DFT results

In experiments on unstrained Fe4PbAs10O22 (P-1), the volume is 15.02 Å³/atom (diffraction). At the rVV10 level, Fe4PbAs10O22 (space group P-1) (-1% isotropic strain within the (001) plane) (remark: not the ground state) shows a volume per atom of 15.0 Å3/atom.
According to HSE12s, Ag6Cu2Zn (space group Fmmm) has a volume per atom of 16.3 Å3/atom.
At the GGA-PBEsol level, AlInSc3N5 (space group R3m) (P = 6 GPa) shows a volume per atom of 10.6 Å3/atom.
At the r²SCAN+rVV10 level, SnVS3Se (space group Pm) shows a volume per atom of 21.6 Å3/atom.
At the PET-OMat-S+D3(BJ) (machine-learned potential) level, In4C2SSe (space group I-4) shows a volume per atom of 21.4 Å3/atom.
At the GGA-PBEsol level, Ga2In5P6As (space group R3m) shows a volume per atom of 24.3 Å3/atom.
At the HSE level, WZrAg2O6 (space group R3) shows a volume per atom of 14.0 Å3/atom.
According to r²SCAN+rVV10, ReSnNb2Se8 (space group Cm) (under uniaxial strain of +2.25% in the [010] direction) has a volume per atom of 23.0 Å3/atom.
At the r²SCAN level, Ru3CoW (space group Cm) shows a volume per atom of 13.4 Å3/atom.
At the r²SCAN level, Cu2BaP2 (space group P4/nmm) shows a volume per atom of 18.3 Å3/atom.
At the r²SCAN-L level, Ni3HfSi4 (space group Pm) (-3% isotropic strain within the (010) plane) shows a volume per atom of 13.3 Å3/atom.
At the PET-MAD-S 1.6 (machine-learned potential) level, CuBSeS (space group P-4) shows a volume per atom of 15.5 Å3/atom.
At the r²SCAN level, Au2InGaSe2Te2 (space group C2) shows a volume per atom of 29.0 Å3/atom.
When MoS2 (R3m) at ambient pressure is measured, the volume is 17.61 Å³/atom (diffraction). According to GFN1-xTB (tight binding), MoS2 (space group P-6m2) (P = 2 GPa) (remark: doubtful: it relaxed to a cell whose proportions differ from the given one's by over 8%) has a volume per atom of 17.7 Å3/atom.
At the SCAN+rVV10 level, V2CoNi2Si4 (space group P3m1) shows a volume per atom of 13.2 Å3/atom.
At the HSE06+D3 level, TiHfS3Se (space group Pm) (+1% isotropic strain within the (100) plane) shows a volume per atom of 22.1 Å3/atom.